Computed values

LuGaPAs (Pmm2), -0.8% biaxial strain in the (010) plane / GGA-PBEsol / E(ε) − E(0) 1.230 meV/atom / average in-plane stress (tensile positive) -0.909 GPa
Ba1 O3 Ti1 (Pm-3m), keeping the SrTiO3 lattice / HSE03 / calculated lowest direct bandgap 3.134 eV [experimental value: unstrained Ba1 O3 Ti1 (Pm-3m): band gap = 3.41 eV (thermal gap from high-temperature equilibrium conductivity (above 600 C), conductivity minimum vs PO2)]
corundum-type V2O3, under uniaxial strain of +2% in the [1-100] direction / r²SCAN / average DOS within approximately ±0.2 eV of the Fermi level 0.517 states/eV per atom / max. atomic spin moment ms 1.332 μB [experimental value: unstrained V2O3 (R-3c): ordered moment = 1.2 μB (for V)]
Al2 Ca1 Si2 (P-3m1), +2% (0001) biaxial strain / GGA-PBE / cell parameter a 4.241 Å / c-axis lattice parameter 6.998 Å / crystallographic density Dx 2.288 g/cm³ / mean nearest-neighbour distance 2.654 Å / minimum first-shell distance around Si 2.550 Å / longest Si–X distance (X = first-shell neighbor) 2.591 Å [experimental value: unstrained Al2 Ca1 Si2 (trigonal Al2 Ca1 Si2-type, P-3m1): a = 4.137, c = 7.131 Å (298 K, single crystal X-ray diffraction)]
alpha-cristobalite SiO2 / r²SCAN / K0 15 GPa [experimental value: bulk modulus = 16.4 GPa (Hill average of Brillouin-scattering elastic constants)]
ordered Na0.8Li0.2Br (I4/mmm), uniaxially strained by +1% along [001], zero transverse strain / r²SCAN / calculated electronic band gap 5.0 eV
Cl1 Cu1 Mg1 P1 (P4/mmm) / GGA-PBE / average DOS within approximately ±0.2 eV of the Fermi level 0.683 states/eV per atom
Mo1 N2 Ti1 (P-3m1), keeping the HfMoN2 lattice / LDA (remark: doubtful) / average DOS within approximately ±0.2 eV of the Fermi level 0.300 states/eV per atom
ordered Sc0.6In0.2Al0.2N (R3m), +1% (0001) biaxial strain / r²SCAN / effective mass of electrons 0.44 m_0
ordered In0.4Al0.6P0.4As0.6 (R3m) / MACE-MPA-0 (machine-learned potential) / volume per atom 25 A^3/atom
S2 Sb2 Te1 (I4/mmm), at p = 2 GPa / r²SCAN (remark: doubtful) / average DOS within approximately ±0.2 eV of the Fermi level 0.104 states/eV per atom
perovskite BaSnO3 / GGA-PBE / cell parameter a 4.176 Å / crystallographic density Dx 6.933 g/cm³ / mean nearest-neighbour distance 2.261 Å [experimental value: a = 4.112 Å (cubic perovskite), density = 7.24 g/cm³]
Ge3Si3N8 (P-6), -2.25% biaxial strain in the (0001) plane, other dimensions held / GGA-PBE / effective mass of electrons 0.40 m_0
CdCl2-type NiCl2 (R-3m) / vdW-DF-C09 / harmonic mean of the directional hole effective masses 1.212 m_0 / max. atomic spin moment ms 1.424 μB [experimental value: ordered moment = 2.11 μB (CdCl2 type, for Ni)]
ordered YAlGe0.75Si0.25 (Amm2), +2% (001) biaxial strain / LDA / calculated electronic band gap 0.0 eV
CsCl-type ScRu, under uniaxial strain of -3.6% in the [001] direction / GGA-PBE / average DOS within approximately ±0.2 eV of the Fermi level 0.928 states/eV per atom / average electron speed at the Fermi level 5.057 10⁵ m/s / E(ε) − E(0) 14.36 meV/atom / tension-positive uniaxial stress -7.873 GPa